Simulation summary

CaCl₂ (calcium chloride) (Fm-3m) by PBE => cell volume per atom 25.5 Å3/atom [experimental value: CaCl2 (Pnnm): volume = 28.09 Å³/atom (diffraction)]
Ge1 N4 Si2 (P2₁/m) by SevenNet-l3i5 (machine-learned potential) => cell volume per atom 11.3 Å3/atom
CdSnGe2Te2 (R3m) by PBE+D3(BJ) => cell volume per atom 30.1 Å3/atom
alpha-quartz GeO2 (P3221) by rigid-ion Morse (force field) => cell volume per atom 16.6 Å3/atom [experimental value: volume = 13.54 Å³/atom (298 K, diffraction)]
Nb1 Pd1 Se6 Ta1 (Cm) by PBE+D3(BJ) => cell volume per atom 21.2 Å3/atom
Al3 As4 In1 (P-43m) by GFN1-xTB (tight binding) => cell volume per atom 22.6 Å3/atom
hcp Re (P63/mmc) by EAM (force field) => cell volume per atom 14.7 Å3/atom [experimental value: volume = 14.71 Å³/atom (diffraction)]
Cd12 S10 Se1 Te1 (P1) by PET-MAD-S 1.6 (machine-learned potential) => cell volume per atom 26.3 Å3/atom
Ga2 In4 P1 Sb5 (P3m1) by r2SCAN => cell volume per atom 31.5 Å3/atom
TaV (P21/m) by PBE => cell volume per atom 16.0 Å3/atom
B2 N1 P1 (P3m1) by PET-OMAD-S (machine-learned potential) => cell volume per atom 8.7 Å3/atom
In2 Li1 Mg2 Ni3 (P-4m2) by SevenNet-l3i5 (machine-learned potential) => cell volume per atom 15.3 Å3/atom